Computed values

Measurements on PbZr0.5Ti0.5O3 (alloy) find a shear modulus of 30 GPa (ceramic, sample possibly porous).
Q: What does PBE give for Pb2ZrTiO6 in Amm2?
A: The shear modulus (Hill average) is 22.53 GPa, the Young's modulus (Hill average) is 60.33 GPa, the Poisson's ratio (Hill average) is 0.339 and the longitudinal speed of sound in a polycrystal is 3.509 km/s.

Q: What does PBEsol give for GeTiO4 in Pmmm?
A: The shear modulus (Hill average) is 118.9 GPa and the Young's modulus (Hill average) is 303.3 GPa.

In the lab, LiTaO3 (R3c) shows a shear modulus of 92.02 GPa (trigonal, 298 K, Hill average of measured adiabatic single-crystal elastic constants), a Young's modulus of 200 GPa (approximate value), a C11 of 228 GPa (single crystal, 298 K, constant electric field), a C12 of 47 GPa (single crystal, 298 K, constant field), a C13 of 80 GPa (trigonal, single crystal, 293 K, ultrasonic) and a C33 of 275.7 GPa (296 K, ultrasonic velocities).
Q: What does PBEsol give for ferroelectric lithium tantalate in R3c, rhombohedral?
A: The shear modulus (Hill average) is 88.41 GPa, the Young's modulus (Hill average) is 217.3 GPa, the elastic constant C11 is 238.7 GPa, the elastic constant C12 is 57.86 GPa, the elastic constant C13 is 87.14 GPa and the elastic constant C33 is 269.5 GPa.

Task: estimate the PET-OMat-S+D3(BJ) (machine-learned potential) result for ordered MoTe$_{0.75}$S$_{1.25}$ in Cm, monoclinic.
Answer: shear modulus (Hill average) 33.50 GPa, Young's modulus (Hill average) 83.93 GPa and Poisson's ratio (Hill average) 0.253

Task: estimate the PET-OMat-S+D3(BJ) (machine-learned potential) result for Bi$_2$InSbTe$_3$Se$_3$ in Cm, monoclinic.
Answer: shear modulus (Hill average) 17.11 GPa, Young's modulus (Hill average) 44.51 GPa, highest zone-centre vibration of the computed cell 172.5 cm⁻¹, energy of mixing from Bi2InSbTe6 and Bi2InSbSe6 in the Cm structure 5.538 meV/atom, Poisson's ratio (Hill average) 0.301 and longitudinal speed of sound in a polycrystal 2.901 km/s

Task: estimate the EAM (force field) result for Co$_3$Ag in Pm$\bar{3}$m, cubic.
Answer: shear modulus (Hill average) 52.99 GPa, Young's modulus (Hill average) 143.2 GPa, highest zone-centre vibration of the computed cell 260.9 cm⁻¹, Poisson's ratio (Hill average) 0.351, longitudinal speed of sound in a polycrystal 5.014 km/s and transverse speed of sound in a polycrystal 2.404 km/s

Task: estimate the PET-OMat-S (machine-learned potential) result for ordered NiGe$_{0.5}$Si$_{0.5}$ in P2$_1$/m, monoclinic.
Answer: shear modulus (Hill average) 55.49 GPa, Young's modulus (Hill average) 147.7 GPa, Poisson's ratio (Hill average) 0.331, longitudinal speed of sound in a polycrystal 5.594 km/s, transverse speed of sound in a polycrystal 2.811 km/s and elastic Debye temperature 400.2 K

Q: What does PET-MAD-S 1.6 (machine-learned potential) give for Mg3ZnSi4N8 in P1?
A: The shear modulus (Hill average) is 112.8 GPa, the Young's modulus (Hill average) is 279.1 GPa, the highest zone-centre vibration of the computed cell is 944.7 cm⁻¹, the energy of mixing from ZnSiN2 and MgSiN2 in the Pna21 structure is -1.813 meV/atom, the Poisson's ratio (Hill average) is 0.237 and the longitudinal speed of sound in a polycrystal is 9.572 km/s.

Q: What does PET-OMat-S (machine-learned potential) give for PdNiGeSi in Pmn2$_1$, orthorhombic?
A: The shear modulus (Hill average) is 49.87 GPa and the Young's modulus (Hill average) is 133.3 GPa.

Q: What does PBEsol give for BeHg$_3$Zn$_2$S$_6$ in Cm, monoclinic?
A: The shear modulus (Hill average) is 22.61 GPa, the Young's modulus (Hill average) is 61.02 GPa and the Poisson's ratio (Hill average) is 0.349.

Task: estimate the Tersoff (force field) result for ordered Si$_{0.375}$Ge$_{0.625}$ in P$\bar{4}$3m, cubic.
Answer: shear modulus (Hill average) 57.20 GPa, Young's modulus (Hill average) 139.7 GPa, energy of mixing from Ge and Si in the Fd-3m structure 7.829 meV/atom, Poisson's ratio (Hill average) 0.221, Vickers hardness (empirical estimate) 8.637 GPa and longitudinal speed of sound in a polycrystal 6.097 km/s

Q: What does MACE-MPA-0 (machine-learned potential) give for Na$_2$LiSbO$_4$ in P$\bar{6}$m2, hexagonal?
A: The shear modulus (Hill average) is 15.15 GPa, the Young's modulus (Hill average) is 41.98 GPa, the elastic constant C11 is 95.67 GPa, the elastic constant C12 is 89.01 GPa, the elastic constant C13 is 27.27 GPa and the elastic constant C33 is 88.59 GPa.

Experiment gives MnFeNi (alloy, Fm-3m) a shear modulus of 76.1 GPa (293 K).
Q: What does MACE-MPA-0 (machine-learned potential) give for MnFeNi in Pmmm?
A: The shear modulus (Hill average) is 93.55 GPa, the Young's modulus (Hill average) is 225.6 GPa, the Poisson's ratio (Hill average) is 0.206, the longitudinal speed of sound in a polycrystal is 5.525 km/s, the transverse speed of sound in a polycrystal is 3.363 km/s and the elastic Debye temperature is 492.3 K.

Task: estimate the PET-OMAD-S (machine-learned potential) result for HfZr$_2$CN$_2$ in Imm2, orthorhombic.
Answer: shear modulus (Hill average) 150.6 GPa and Young's modulus (Hill average) 372.2 GPa

Task: estimate the PET-OMAD-S (machine-learned potential) result for RuCuAl$_2$ in P4/mmm, tetragonal.
Answer: shear modulus (Hill average) 85.78 GPa, Young's modulus (Hill average) 218.2 GPa, elastic constant C11 240.5 GPa, elastic constant C12 125.3 GPa, elastic constant C13 111.2 GPa and elastic constant C33 259.2 GPa

Task: estimate the SevenNet-l3i5 (machine-learned potential) result for ordered In$_{0.2}$Ga$_{0.4}$Al$_{0.4}$Sb$_{0.2}$As$_{0.8}$ in Cm, monoclinic.
Answer: shear modulus (Hill average) 26.36 GPa, Young's modulus (Hill average) 68.36 GPa, highest zone-centre vibration of the computed cell 327.7 cm⁻¹ and energy of mixing from InGa2Al2Sb5 and InGa2Al2As5 in the Cm structure 12.27 meV/atom